Compound	Space group	Method	Mean atomic volume [Å3/atom]	experimental value
orthorhombic dicadmium stannate	Pbam	BLYP	13.7	volume = 12.51 Å³/atom (diffraction)
cotunnite-type strontium dihydride	-	PBE	14.9	volume = 14.93 Å³/atom (293 K, diffraction)
monoclinic Li$_{3}$NiCoMnO$_{6}$	C2	vdW-DF-cx	8.3	-
graphite (carbon)	P6$_{3}$/mmc	OFR2	8.9	volume = 8.82 Å³/atom (diffraction)
SmPd2Al3	P6/mmm	revPBE+D3	17.2	volume = 17.76 Å³/atom (diffraction)
Cu3Au-type ScPt$_{3}$	-	RPBE	16.4	volume = 15.45 Å³/atom (diffraction)
cubic Laves phase GdRh$_{2}$	-	HSEsol	17.1	-
rutile NiF2	P42/mnm	PBEsol	10.9	volume = 11.11 Å³/atom (diffraction)
Heusler Co$_{2}$TiGa	-	RPBE	12.7	volume = 12.47 Å³/atom (diffraction)
HgIn2Te4	I-42m	BLYP	40.7	HgIn2Te4 (I-4): volume = 33.81 Å³/atom (diffraction)
hexagonal Lu$_{5}$In$_{3}$	P6$_{3}$/mcm	PET-OMATPES (a learned potential that was trained on r2SCAN), at its own relaxed structure and not DFT's	26.9	-
orthorhombic zinc monoarsenide	-	PBEsol	19.0	volume = 19.49 Å³/atom (300 K, diffraction)